Computed values

| formula | symmetry | system | method | remark | result | expt. |
|---|---|---|---|---|---|---|
| Mo4STe7 | P3m1 | - | DFT-LDA | doubtful: it includes the strain energy of another functional's geometry | ΔHf -0.31 eV/atom | - |
| WSeTe | - | nanosheet | DFT-LDA | doubtful | conduction band minimum below the vacuum level 4.06 eV | - |
| TaMoSe4 | - | sheet, on the lattice of TaMoS4 | DFT (PBEsol) | - | E_vac − EF 5.42 eV | - |
| tetragonal SrRu2As2 | I4/mmm, no. 139 | - | SCAN | - | electronic DOS in a window of about ±0.2 eV centered on the Fermi energy 0.350 states/eV per atom | - |
| monoclinic InGaO3 | Cm, no. 8 | +0.8% uniaxial deformation along [001] | DFT (PBEsol) | - | mean atomic volume 12.0 Å3/atom | unstrained InGaO3 (P63/mmc): volume 11.42 Å³/atom (diffraction) |
| MgZn2O3 | Imm2 | +1.6% biaxial strain in the (001) plane | DFT (PBEsol) | - | mean atomic volume 11.9 Å3/atom | - |
| Sc5Al3N8 | C2/m | - | PET-OMat-S (machine-learned potential) | without LO-TO splitting | highest-frequency Γ mode without LO–TO splitting 696 cm-1 | - |
| hexagonal BaAs2 | P6/mmm, no. 191 | - | PBE+D3 | doubtful | Fermi-surface average of vF 4.127 10⁵ m/s | - |
| monoclinic ordered WS1.5Se0.5 | Cm, no. 8 | - | PBE+D3(BJ) | - | ⟨dNN⟩ (W site, 6-fold coordination) 2.439 Å | - |
| monoclinic MgZn5O6 | Cm, no. 8 | ε_biax = +2.4% in the (001) plane | rigid-ion Morse (force field) | - | strain energy Es 6.122 meV per atom; direction-averaged in-plane stress σip (positive for tension) 3.070 GPa | - |
| Pt3Cd | Pm-3m | - | PET-OMAD-S (machine-learned potential) | - | bulk modulus B0 196 GPa | - |
| RbAgO | P4/nmm | - | revPBE+D3(BJ) | - | effective mass of electrons 0.52 m0 | - |
| ScSbSeTe2 | - | nanosheet, strained +2% along both in-plane axes | SevenNet-0 (machine-learned potential) | - | strain energy Es 4.197 meV per atom; mean in-plane 2D stress (positive = tensile) 1.079 N/m | - |
| hexagonal Mo3C2Si | P63/mmc, no. 194 | - | SevenNet-l3i5 (machine-learned potential) | without LO-TO splitting | highest-frequency Γ mode without LO–TO splitting 494 cm-1 | - |
| orthorhombic In2GaSb2Bi | Imm2, no. 44 | - | DFT (PBEsol) | - | distance from Ga to its farthest first-shell neighbor 2.752 Å | - |
| rhombohedral Ga4NP3 | R3m, no. 160 | - | DFT (PBE) | - | ΔHf -0.26 eV/atom | - |
| rhombohedral In3ScO6 | R-3, no. 148 | R-3-type order, 12% pairs of dissimilar atoms | MACE-MPA-0 (machine-learned potential) | - | ΔE relative to the R3 configuration -7.303 meV per atom | - |
| orthorhombic ordered GeSe0.5Te0.5 | Pmn21, no. 31 | +1.12% shear, axes [001] and [010] | GW (G0W0@PBEsol) | - | calculated minimum direct energy gap 0.877 eV | - |
| rhombohedral LiAgF2 | R-3m, no. 166 | - | DFT (r2SCAN) | doubtful: it includes the strain energy of another functional's geometry | ΔHf -2.13 eV/atom | - |
| aluminum trichloride | - | nanosheet, strained -1% along both in-plane axes | DFT (PBEsol) | - | strain energy Es 1.402 meV per atom; mean in-plane 2D stress (positive = tensile) -0.555 N/m | - |
| cubic Ni3Pt | Pm-3m, no. 221 | lattice fixed to that of Ni3Fe | DFT-LDA | doubtful | net spin moment 0.31 Bohr magnetons per atom | unstrained Ni3Pt (Cu3Au type, Pm-3m): saturation moment per atom 0.415 μB (0 K, ordered state) |
| monoclinic ZrTiSiGe | Pm, no. 6 | +0.8% uniaxial deformation along [010] | SevenNet-l3i5 (machine-learned potential) | - | mean atomic volume 17.2 Å3/atom | - |
| monoclinic Ga2NAs | Cm, no. 8 | ε_biax = +0.5% in the (001) plane | DFT (r2SCAN) | - | lattice constant a 13.46 Å; length of lattice vector b 3.608 Å; lattice constant c 8.550 Å; ρ_calc 5.696 g/cm³; nearest-neighbor distance averaged over all atoms 2.124 Å; d_min(Ga–first shell) 1.938 Å | - |
| tetragonal Sn2PbSiO8 | I-4m2, no. 119 | - | HSE06@PBE | - | calculated minimum direct energy gap 1.854 eV | - |